Computed values

Crystal, Symmetry, Case, Theory, Remark, Result, experiment
B2 IrAl, "Pm-3m, #221", -, PBEsol, -, unit cell dimension a 2.990 Å; ρ 13.61 g/cc; mean nearest-neighbour (NN) spacing 2.590 Å; Al–neighbour distance averaged over the 8 closest atoms 2.590 Å, "a = 2.987 Å, density 13.709 g/cm³ (X-ray)"
ordered Ga₀.₆Al₀.₄Sb (100) surface, "Imm2, #44", d_slab = 6.5 Å, PBE, doubtful: it includes the strain energy of another functional's geometry, surface energy σ 0.5 J/m2, -
Cd3Hg3S3TeSe2, P31m, -, PET-OMAD-S+D3(BJ) (machine-learned potential), -, volume 27 Å³/atom, -
CdSnO₃, "R32, #155", -, MACE-MPA-0 (machine-learned potential), -, bulk modulus B 138 GPa, CdSnO3 (phase not stated): bulk modulus 185 GPa
ordered Zr₀.₅Ti₀.₅N, "P4/mmm, #123", -, PBEsol, -, unit cell dimension a 3.115 Å; c lattice constant 4.395 Å; ρ 6.505 g/cc; mean nearest-neighbour (NN) spacing 2.198 Å; shortest nearest-neighbor distance 2.198 Å, -
Sn₂CGe, "R3m, #160", -, PBEsol, -, density of states within about 0.4 eV of the Fermi energy 0.205 states/eV per atom, -
IrCoSi₂ (001) surface, "P2₁, #4", d_slab = 9.2 Å, LDA, -, workfunction 4.8 eV, -
ordered Al₀.₅Ga₁.₅NP, "P3m1, #156", "point defect Al_Ga⁰ (site 1 of 3), +2.4% biaxial (0001) strain, 32-atom supercell, elemental reference states", r2SCAN+D4, -, formation energy E_f -1.2 eV, -
vacancy-ordered double perovskite Rb₂TiCl₆ (111) surface, -, d_slab = 22.8 Å, LDA, -, theoretical lowest direct band-gap energy E_dir 2.070 eV, -
BaSb₂ (010) surface, "C2/m, #12", d_slab = 7.7 Å, PBEsol, -, workfunction 3.3 eV, -
CdBiS₂Br (110) surface, "C2/m, #12", d_slab = 7.8 Å, revPBE, -, electron affinity χ 4.1 eV, -
ZnHgSTe, R3m, "(11-20) surface, 4.3 Å film", PBE+D3, doubtful: it includes the strain energy of another functional's geometry, surface energy σ 0.4 J/m2, -
MgSc₇, "P-6m2, #187", "point defect V_Sc⁰ (site 2 of 3), Sc-rich environment, 24 atoms per supercell", SevenNet-l3i5 (machine-learned potential), -, formation energy E_f 1.7 eV, -
Hg₃S₂Te (11-20) surface, "P3m1, #156", d_slab = 4.4 Å, PBE, -, VBM depth below vacuum 5.4 eV, -
ordered Mg₀.₅Cd₀.₅S₀.₅Te₀.₅ (11-20) surface, "P3m1, #156", d_slab = 4.3 Å, PBEsol, -, electron affinity χ 3.4 eV, -
Li₄CdP₂ (11-20) surface, "R-3m, #166", d_slab = 4.4 Å, PBE+D3(BJ), -, theoretical lowest direct band-gap energy E_dir 1.353 eV, -